DFT results

Zn4SnGe3O12 in Cm by DFT-PBE (remark: doubtful) => hole effective mass mh* harmonically averaged over directions 2.009 m0
MoTa₂VO₈ in Cm, no. 8 by DFT-r2SCAN => highest spin moment of any atom 1.691 μ_B
HfWN₂ in P6̄m2, no. 187 by PET-OMAD-S (machine-learned potential) => incompressibility 292 GPa
Cs₂LiVO₄ in Cmc2₁, no. 36 by PBE0 => computed bandgap 6.33 eV; vs measured: band gap 3.7 eV (orthorhombic Cmc21, powder, UV-vis-NIR diffuse reflectance)
tetragonal ZrOS, (1 0 0) face, slab thickness = 14.4 Å by DFT (LDA) => computed bandgap 1.26 eV
Al₂CTe, (112̄0) thin film, thickness ≈ 7 Å, indices referred to the ordered cell, Se substituted for the outermost Te by DFT-HSE06 => computed bandgap 1.65 eV
zinc blende AlP in F4̄3m, no. 216, (1 1 0) face, slab thickness = 5.8 Å by HSE06@PBE => valence band maximum below the vacuum level 6.05 eV
body-centered cubic Ta, (0 0 1) face, slab thickness = 16.6 Å by DFT-PBE => near-Fermi-level density of states (DOS, window half-width ≈ 0.2 eV) 1.139 states/eV per atom